Calculated properties

[r²SCAN+U] FeRhO3 [P63/mmc]: B0 = 218 GPa
[r2SCAN] La2CoAs4 [Pm]: B0 = 74 GPa
[r²SCAN+rVV10] Ba3Pb2Sn2Ge2 [#2]: B0 = 41 GPa
[r²SCAN+rVV10] ErY3Cu4Ge4 [#164]: B0 = 99 GPa
[r2SCAN] LaTh3Co2C4H2 [#5]: B0 = 131 GPa
[r2SCAN] Ba2Si5N8 [#31]: B0 = 174 GPa
[r2SCAN] ZrMnSb [#216]: B0 = 87 GPa
[r2SCAN] Ti3Mn8Sn5 [Pm-3m]: B0 = 84 GPa
[r²SCAN+U] LiYMn3O8 [Cm]: B0 = 119 GPa
[r2SCAN] hexagonal Sc3In [P63/mmc]: B0 = 68 GPa
[r2SCAN] calcium acetylide [#2]: B0 = 75 GPa; vs lab value: CaC2 (CaC2-I, tetragonal, I4/mmm): bulk modulus = 62 GPa (powder, in situ high-pressure XRD)
[r2SCAN] WBe2C2 [#194]: B0 = 291 GPa